DFT results

MACE-MPA-0 (machine-learned potential) gives orthorhombic OsFe5Pt2 (Cmmm, orthorhombic) a volume of 13 Å³ per atom. SevenNet-l3i5 (machine-learned potential) gives rhombohedral Zr7NbC4 (R3m, rhombohedral) a formation energy of -0.7 eV per atom. SevenNet-0 (machine-learned potential) predicts that hexagonal Ge3As4 (P63, hexagonal) has a shear modulus (Hill average) of 4.08 GPa, a Young's modulus (Hill average) of 11.85 GPa, an energy relative to the P63/m structure of -11.02 meV/atom, a Poisson's ratio (Hill average) of 0.453, a longitudinal speed of sound in a polycrystal of 3.291 km/s and a transverse speed of sound in a polycrystal of 0.963 km/s. r²SCAN+D3(BJ)-ATM+SOC gives orthorhombic RuB2 (Fddd, orthorhombic) (remark: doubtful: it includes the strain energy of another functional's geometry) a formation energy of -0.1 eV per atom. r²SCAN+rVV10 gives monoclinic PtNi3Si4 (Pm, monoclinic) a volume of 13 Å³ per atom. GFN1-xTB (tight binding) predicts that wurtzite InP (-1% (11-20) biaxial strain) has an energy relative to the unstrained cell of 1.914 meV/atom and a mean in-plane stress, positive in tension of -1.147 GPa. PBEsol gives hcp Pd (-2% (10-10) biaxial strain) a volume of 14 Å³ per atom. Measurements on unstrained Pd (Fm-3m) find a volume of 14.71 Å³/atom (diffraction). LDA (VWN) gives 6H-GeC (P63mc) (started as P63mc (form 1)) a calculated smallest direct gap of 3.179 eV. r2SCAN predicts that tetragonal NbNiAl2 (I-4m2, tetragonal) (+3% (001) biaxial strain) has a volume of 15 Å³ per atom. LDA predicts that trigonal Al7Ge2Si7 (P3m1, trigonal) has a calculated band gap of 0.0 eV. PBEsol gives monoclinic Hg6SeTe5 (Cm, monoclinic) a lattice constant a of 7.902 Å, a lattice constant b of 13.69 Å, a lattice constant c of 7.913 Å, a density of 7.904 g/cm³, a mean distance to the nearest neighbour of 2.756 Å and a β of the conventional cell of 109.5 °. PBE+D3(BJ) predicts that rhombohedral NbSSe (R3m, rhombohedral) has a volume of 20 Å³ per atom. PBEsol predicts that CdZn3S2Se2 (P3m1) has a formation energy of -0.7 eV per atom. PBEsol predicts that Cd3Ga (R-3m) has a density of states within about 0.2 eV of the Fermi level of 0.344 states/eV per atom and a mean Fermi velocity of 9.467 10⁵ m/s. PET-OMAD-S (machine-learned potential) gives trigonal ordered In0.5Ga0.5N (P3m1, trigonal) (+1.5% (11-20) biaxial strain) a volume of 14 Å³ per atom. rev-vdW-DF2 predicts that monoclinic AlB4N3Sb2 (Cm, monoclinic) has a calculated band gap of 0.0 eV. SevenNet-0+D3(BJ) (machine-learned potential) gives trigonal LuAgZnP2 (P3m1, trigonal) (-1% uniaxial deformation along [0001]) a volume of 18 Å³ per atom. r2SCAN gives FeB-type TiSi (Pnma) (+1.5% biaxial strain in the (001) plane) a lattice constant a of 6.607 Å, a lattice constant b of 3.689 Å, a lattice constant c of 4.954 Å, a density of 4.178 g/cm³, a mean distance to the nearest neighbour of 2.486 Å and a shortest distance from Si to its first shell of neighbours of 2.409 Å. In experiments on TiSi (Pnma), a = 6.55, b = 3.64, c = 4.99 Å (published cell of synthetic TiSi, on the paper's own axes). In experiments on unstrained TiSi (orthorhombic, Pnma), the density is 4.24 g/cm³. RPBE+D3 gives monoclinic PbSiCl6 (C2, monoclinic) a hole mass (harmonic mean over directions) of 2.406 m_e. r2SCAN gives tetragonal In4P2AsSb (P-42m, tetragonal) a calculated smallest direct gap of 0.172 eV. LDA predicts that hexagonal close-packed Ni (+1.6% uniaxial deformation along [1-100]) has a volume of 10 Å³ per atom. Measurements on unstrained Ni (Fm-3m) find a volume of 10.94 Å³/atom (diffraction). r2SCAN predicts that MgLa2Ge2 (P4/mbm) has a calculated band gap of 0.0 eV. revPBE gives monoclinic MoCrSi2 (P21, monoclinic) (-1.6% (001) biaxial strain) (remark: doubtful) a largest spin moment on one atom of 0.438 μB. PET-OMat-S (machine-learned potential) predicts that tetragonal SrAg2As2 (P4/nmm, tetragonal) has a shear modulus (Hill average) of 17.62 GPa, a Young's modulus (Hill average) of 48.24 GPa, an elastic constant C11 of 82.22 GPa, an elastic constant C12 of 52.23 GPa, an elastic constant C13 of 48.44 GPa and an elastic constant C33 of 89.94 GPa. SevenNet-0 (machine-learned potential) gives B1 NaCl a volume of 23 Å³ per atom. As measured, it has a volume of 22.19 Å³/atom (diffraction). LDA predicts that a sheet of ordered TaTe1.5Se0.5 has a density of states within about 0.2 eV of the Fermi level of 0.695 states/eV per atom. PBE0@PBE gives CsPbI3 (P4/mbm) (+2% biaxial strain in the (001) plane) a calculated smallest direct gap of 2.937 eV. rigid-ion Morse (force field) gives tetragonal BaSrTi2O6 (P4/mmm, tetragonal) (+0.75% (001) biaxial strain) an energy relative to the unstrained cell of 0.975 meV/atom and a mean in-plane stress, positive in tension of 1.686 GPa. PBEsol gives monoclinic Al2GeSiO7 (Cm, monoclinic) a volume of 11 Å³ per atom. SCAN gives trigonal CoNi3Si2 (P-3m1, trigonal) a density of states within about 0.2 eV of the Fermi level of 0.533 states/eV per atom. r2SCAN predicts that monoclinic WMo2GeSi5 (Cm, monoclinic) (-2.4% uniaxial deformation along [010]) has a longest distance from Ge to its first shell of neighbours of 2.671 Å and a mean transverse strain of 0.351 %. PBEsol gives hexagonal PdFe2 (P63/mmc, hexagonal) a density of 9.343 g/cm³, a mean distance to the nearest neighbour of 2.462 Å, a lattice constant a of 4.236 Å, a lattice constant c of 4.989 Å and a mean distance from the Fe site to its first shell of neighbours of 2.669 Å.